Calculated properties

crystal	space group	case	theory	remark	highest phonon wavenumber at q = 0 (without LO–TO splitting) [1/cm]	experiment
ordered Cd0.8Zn0.2S	I-4m2	-	PET-OMAD-S (machine-learned potential)	without LO-TO splitting	301	-
WCrSi2C4	P3m1	with the lattice vectors of WMoSi2C4	SevenNet-0 (machine-learned potential)	without LO-TO splitting	775	-
RuPt5	Cmmm	-	DFT-PBEsol	without LO-TO splitting	201	-
Ta2W2Cu	C2/m	-	DFT-r2SCAN	without LO-TO splitting	183	-
MnAl3	Pm-3m	at 12 GPa	MACE-MPA-0 (machine-learned potential)	without LO-TO splitting	385	-
NaAlS2	I-42d	with the lattice vectors of AgAlS2	DFT-PBEsol	without LO-TO splitting	477	-
ordered Mg0.25Hg0.75S	P-43m	-	DFT-r2SCAN	without LO-TO splitting	329	-
Ta5Pb	Cmmm	-	DFT-HSE06	without LO-TO splitting	191	-
Al2TaC3	P-3m1	-	rev-vdW-DF2	without LO-TO splitting	664	-
Pt6SiGe3	C2/m	-	DFT-r2SCAN	without LO-TO splitting	266	-
Pb2MgSSe2	Imm2	-	DFT-r2SCAN	without LO-TO splitting	217	-
ZrGe	Cmcm	+3% equibiaxial strain in (001), other strain components zero	DFT-HSE06	without LO-TO splitting	238	-
SrCO3	Imm2	-	vdW-DF-C09	without LO-TO splitting	1438	SrCO3 (Pnma): highest zone-centre phonon = 1546 cm⁻¹ (298 K, Raman spectroscopy)
KHI2	I4/mcm	-	SevenNet-0 (machine-learned potential)	without LO-TO splitting	702	-
K2Mg3SnP4	C222	-	DFT-r2SCAN	without LO-TO splitting	367	-
ScSI	R-3m	-	rev-vdW-DF2	without LO-TO splitting	311	-